mBJ predicts that alpha-NaH2N in Fddd (+4.5% uniaxial strain along [001], other dimensions held) (remark: doubtful) has a hole eff. mass (directional harmonic avg.) of 4.572 mₑ.

DFT (LDA) predicts that ZnCl2 in R-3m has a bulk modulus of 34 GPa. As measured, ZnCl2 (phase not stated) has a bulk modulus of 15.1 GPa (low-pressure phase).

DFT-PBEsol gives wurtzite boron phosphide in #186 a lowest ω_opt(Γ) (< 0 if imaginary) of 209.6 1/cm, a mean clamped-ion dielectric constant of 9.289, a directionally averaged long-wavelength refractive index of 3.048 and a refractive index difference ne − no of 0.083. In the lab, BP (F-43m) shows a refractive index of 3.32 (at 488 nm, 298 K, Brewster angle). In the lab, BP (zincblende, F-43m) shows an electronic permittivity of 8.6.

WC predicts that Cr3Si-type Nb3Si has a theoretical energy band gap of 0.00 eV. Experiment gives Nb3Si (Pm-3n) a band gap of 0 eV (a metal, no gap).

PET-OMat-S (machine-learned potential) predicts that palladium silicide (Pd2Si) in #194 has an elastic stiffness constant C11 of 212.3 GPa, an elastic stiffness constant C12 of 242.9 GPa, an elastic stiffness constant C13 of 130.3 GPa, an elastic stiffness constant C33 of 178.7 GPa and an elastic stiffness constant C44 of 55.98 GPa.

DFT-PBEsol predicts that Al2BP3 in #20 (ordered, space group C2221) has an energy per atom referenced to the I-4m2 atomic arrangement of -82.08 meV/atom.

MACE-MPA-0+D3(BJ) (machine-learned potential) gives zinc metastannate (ZnSnO3) in #12 (+2.4% uniaxial strain parallel to [010]) a volume of 12.6 Å³/atom.

PET-OMat-S (machine-learned potential) gives Ta2WMo3C6 in #8 (+3% uniaxial strain parallel to [001]) a volume of 10.9 Å³/atom.

DFT-PBEsol gives a freestanding sheet of TiZr2S6 (uniaxial strain of +1.2% in the sheet plane, transverse to the shortest primitive vector) an E_strained − E_unstrained of 1.223 meV/atom and a uniaxial stress (tension positive) of 0.909 N/m.

DFT-PBEsol gives hcp ruthenium (sheared by +2.25% between the [0001] and [1-100] axes) (remark: without LO-TO splitting) a highest-frequency Γ mode without LO–TO splitting of 266 1/cm.

rev-vdW-DF2 predicts that GeSb2SeTe3 in #8 ((010) biaxial strain, ε = -2%) has a volume of 29.0 Å³/atom.

DFT-PBEsol predicts that a freestanding sheet of CdNiTiTe4 (biaxially strained in plane by +1%) (remark: doubtful) has a vacuum work function of 4.66 eV.

SCAN predicts that BiNbSe4 in P-6m2 (remark: doubtful: it includes the strain energy of another functional's geometry) has a formation enthalpy of -0.32 eV/atom.

MACE-MPA-0 (machine-learned potential) predicts that KScTi2O6 in Fm-3m has a volume of 11.5 Å³/atom.

DFT-PBEsol predicts that Te2GeO6 in #14 (+1% uniaxial strain parallel to [001]) has a longest Ge bond length in the first coordination shell of 1.905 Å and a mean lateral strain ε_lat of -0.330 %.

HSE06@PBE gives MgZn3Te4 in I-42m (+0.8% uniaxial strain along [110]) a theoretical energy band gap of 2.29 eV. When unstrained MgZn3Te4 (alloy, F-43m) is measured, the band gap is 2.4 eV (UV-vis-NIR transmittance).

DFT-r2SCAN predicts that HfPbO4 in #115 has a volume of 12.0 Å³/atom.

GW (G₀W₀@PBE) gives Ga2InN3 in #164 a theoretical energy band gap of 0.86 eV.

DFT-PBEsol gives Pb2Cd3ZnSe6 in P4/mmm (at 2 GPa) a volume of 23.1 Å³/atom.

AM05 predicts that scandium tantalate (ScTaO4) in #119 (+3% uniaxial strain parallel to [100]) has a CBM effective mass of 0.46 mₑ.

DFT (LDA) gives ZrTaNbN3 in #15 a theoretical energy band gap of 0.00 eV.

optB86b-vdW predicts that cubic potassium hexabromorhenate (remark: not the ground state) has a net spin moment of 0.33 μB/atom.

SevenNet-0+D3(BJ) (machine-learned potential) gives magnesium orthosilicate (Mg2SiO4) in #164 an energy per atom referenced to the Pnma structure of 63.41 meV/atom.

DFT-PBEsol gives NaIO2F2 in Cmcm a formation enthalpy of -1.53 eV/atom. As measured, it has a formation enthalpy of -848.7 kJ/mol (298 K, solution calorimetry).

rigid-ion Morse (force field) gives Sr2TiSnO6 in #83 ((110) biaxial strain, ε = -0.75%) (remark: doubtful) an E_strained − E_unstrained of 1.320 meV/atom and an avg. in-plane stress (+ = tension) of -2.242 GPa.

DFT (LDA) predicts that WTeO6 in #99 has a density of 6.295 g/cm3, an average nearest-neighbour interatomic distance of 1.865 Å, an a of 5.324 Å, a c of 3.792 Å and a Te-site bond length averaged over the 5 nearest neighbours of 1.886 Å.

WC gives Cu2AlGaO4 in #164 a theoretical energy band gap of 1.16 eV. Experiment gives CuAl0.5Ga0.5O2 (alloy, R-3m) a band gap of 2.84 eV (optical absorption).

revPBE+D3(BJ) gives Al2PAs in #31 (lattice fixed to that of Ga2PAs) (remark: doubtful) a CBM effective mass of 0.32 mₑ.

DFT-PBEsol predicts that LiInHf2O6 in R3 has a theoretical energy band gap of 3.99 eV.

DFT-r2SCAN gives a freestanding sheet of Ga2TeSe (biaxially strained in plane by +3%) (remark: without LO-TO splitting) a highest-frequency Γ mode without LO–TO splitting of 287 1/cm.

MS2 gives cubic trivanadium silicide a volume of 12.8 Å³/atom. When V3Si (Pm-3n) is measured, the volume is 13.03 Å³/atom (diffraction).

DFT (LDA) predicts that PbBi2S2Te2 in #160 has a volume of 28.2 Å³/atom.